formula  space group  system  method  remark  result  measured
MoWAs2Se2  No. 38  -  DFT-r2SCAN  -  E_f -0.3 eV atom⁻¹  -
Sn2BaTe2S  No. 6  gap: HSE06, wavelength: 589, thickness: 500  r²SCAN with independent particles and HSE06's gap  -  polarization anisotropy of the absorption onset 0.44 eV; absorption coefficient at 589 nm 88.47 per μm; theoretical maximum solar cell efficiency for a film 500 nm thick 23.7 %; high-frequency dielectric constant ε_∞ in the independent-particle approximation 18.92  -
Au3Na2Si  No. 166  -  DFT-PBEsol  -  logarithmic average phonon frequency ω_log 11.5 meV; London penetration depth λ_L in the clean limit 38 nm; superconducting coherence length in the clean limit 1382 nm; λ⟨ω²⟩ 135 meV²  -
SrBaSbO4  No. 1  -  r²SCAN+rVV10  -  calculated band gap 1.7 eV  -
AlY2Ge2  No. 127  -  DFT-r2SCAN  -  daylight transmittance at a film thickness of 10 nm 17 %  -
Mo2H3  No. 164  -  DFT-PBE  -  total magnetic moment per atom 0.0 Bohr magnetons per atom  -
NiNdSb  No. 194  -  r²SCAN+rVV10  -  mass density 8.03 g/cm³; E_compound − E_competing phases 35 meV atom⁻¹; DOS(E_F) 0.44 per eV per atom  -
Tl4Sr  No. 139  -  DFT-r2SCAN  -  hyperbolic bandwidth 0.00 eV; metric chroma (C*) 3; L* 90; redness (a*) 0.00; b* component in CIE L*a*b* color space 3; lowest plasma energy ħω_p over all polarisations 4.72 eV  -
BiBaO2Cl  No. 63  -  DFT-r2SCAN  -  calculated band gap 3.7 eV  band gap 3.71 eV (powder, UV-vis diffuse reflectance)
BiAgNa2  No. 63  -  PET-OMAD  -  thermal pressure coefficient at 300 K from a machine-learning potential 2.19 MPa/K  -
AgSrBr  No. 129  -  vdW-DF3-opt2  -  calculated band gap 0.0 eV  -
Sn2RbBrF4  No. 42  -  r²SCAN+rVV10  -  E_f -2.3 eV atom⁻¹  -
γ-titanium monohydride  No. 131  -  DFT-r2SCAN  -  minimum optical vibrational frequency 206 cm-1; highest Γ-point phonon frequency without LO–TO splitting 1446 cm-1; hydrogen vibration frequency with the remaining atoms frozen 1336 cm-1  -
rock-salt thallium chloride  -  -  r²SCAN+rVV10  without LO-TO splitting  highest Γ-point phonon frequency 85 cm-1  TlCl (Pm-3m): zone-centre TO phonon 64 cm⁻¹ (far-infrared spectroscopy)
orthorhombic potassium dihydrogen arsenate  -  -  a switching path (energies and Berry phases in r²SCAN+rVV10)  -  intrinsic coercive electric field E_c 27.3 MV/cm  -
Hg2AgAsCl2  No. 122  -  DFT-HSE06  -  calculated band gap 1.8 eV  -